First-principles data

Compound	Space group	System	Method	Remark	Theoretical E_g [eV]	lab value
BaCu2Se2	I4/mmm	-	GW (G0W0 from PBE)	-	0.88	BaCu2Se2 (Pnma): band gap = 1.63 eV (diffuse reflectance)
Na6PBi	P-6m2, No. 187	-	DFT (PBE)	-	0.00	-
TaSbS5	I4mm	-	revPBE	-	0.00	-
Li5HfP3	C2/c, No. 15	(001) biaxial strain, ε = -0.8%	DFT (PBE)	-	1.04	-
ZrO2 (zirconium dioxide)	P4_2/nmc, No. 137	(110) biaxial strain, ε = -3%	DFT (PBEsol)	-	3.77	unstrained ZrO2 (tetragonal, P42/nmc): band gap = 5.8 eV
Cs2CuAlI6	P4/mmm, No. 123	-	DFT (PBE)	-	0.00	-
Ge2Si	Imm2	-	HSE06@PBE	-	1.03	-
In2AsSb	R-3m, No. 166	(10-10) biaxial strain, ε = +1%	DFT (PBE)	-	0.00	InAs0.50Sb0.50 (alloy, zinc blende, F-43m): band gap = 0.11 eV (film, 5 K, magneto-infrared transmission)
FeSi-type osmium monosilicide	P2_13, No. 198	-	WC	-	0.50	band gap = 0.34 eV (cubic)
Li2Mg4CoAu	R-3m	+1.2% uniaxial strain along [0001]	DFT (PBE)	-	0.00	-
KMnSe2	R3m	-	DFT (PBEsol)	not the ground state	0.00	-
wurtzite aluminum arsenide	P6_3mc, No. 186	-	HSE06@PBE	-	2.36	AlAs (F-43m): band gap = 2.16 eV (298 K)
MgZnS2	Cm, No. 8	(001) biaxial strain, ε = +2.4%	HSE06@PBE	-	3.64	-
ZrAg	Pm-3m, No. 221	-	TPSS	-	0.00	-
InTe (indium monotelluride)	P6_3/mmc, No. 194	-	GW (G0W0 from PBE)	doubtful: the step to a band edge, which was taken from another method's bands, may not hold here	0.67	InTe (P63/mmc): band gap = 1.8 eV (film, 2 layers, scanning tunnelling spectroscopy)
MoRu9	P-6m2	-1.5% biaxial strain in the (0001) plane	DFT (PBEsol)	-	0.00	-
TiO2	I41/amd	on the lattice of HfO2	TASK	-	2.56	unstrained TiO2 (phase not stated): band gap = 3.2 eV (bulk)
AlN (aluminum nitride)	F-43m, No. 216	-	HSE06 hybrid DFT	-	4.55	band gap = 5.34 eV (zinc blende, indirect)
Ta2Se8I	I422	+1.6% biaxial strain in the (001) plane, other dimensions held	PW91	-	0.00	unstrained Ta2Se8I (I422): band gap = 0.26 eV (Peierls (CDW) gap 2Δ, below the Peierls transition, resistivity)
Sn3N4 (tin nitride)	I-43d, No. 220	-	PBE0@PBE	-	1.59	Sn3N4 (γ, spinel, Fd-3m): band gap = 1.55 eV
half-Heusler HfNiSi	-	under uniaxial strain of +1.5% in the [001] direction	HSE06 hybrid DFT	-	0.83	-
SnSi4C5	R3m, No. 160	(10-10) biaxial strain, ε = +1%	DFT (PBE)	-	0.22	-
MgPbPAs	R3m, No. 160	-	revTPSS	-	0.00	-
2H-silicon	-	-	DFT (PBE)	-	0.45	band gap = 1.2 eV (4-layer polytype, optical transmission)
BaPb2As2O8	P1, No. 1	(010) biaxial strain, ε = +2%	PBE0@PBE	-	5.39	-
FeCoPtNi	Pmm2, No. 25	-	DFT (PBEsol)	-	0.00	-
wurtzite BP	P63mc	-1.5% uniaxial strain along [11-20]	LDA (VWN)	-	0.78	unstrained BP (phase not stated): band gap = 2.1 eV (indirect, approximate)
Zn4S2SeTe	P3m1, No. 156	P3m1 chemical order, 20% hetero-pairs	HSE06@PBE	-	1.21	-
Ge2Si3	Imm2, No. 44	-	SCAN	-	0.60	-
Ag2Mg2CO	R3m, No. 160	(0001) biaxial strain, ε = +1.6%	r2SCAN+D3(BJ)	-	0.00	-
EuPd2Sn2	P4/nmm, No. 129	-	DFT (PBEsol)	-	0.00	-
Sc2MgHfO6	R-3, No. 148	pressure: 3 GPa	optB86b-vdW	-	4.44	-